As measured, YRbS2 (R-3m) has a band gap of 4.04 eV (doped, band edge in photoluminescence excitation).
Task: estimate the r²SCAN+rVV10 result for YRbS2 [R-3m].
Answer: computed bandgap energy 2.6 eV

Task: estimate the r²SCAN result for SrHCl [P4/nmm].
Answer: computed bandgap energy 4.4 eV

In experiments on Cd3ZnO4 (alloy, Fm-3m), the optical gap is 2.8 eV.
Task: estimate the r²SCAN result for Cd3ZnO4 [P-43m].
Answer: computed bandgap energy 0.2 eV

Q: What does r²SCAN give for BiLaO4 [P2_1/c]?
A: The computed bandgap energy is 1.3 eV.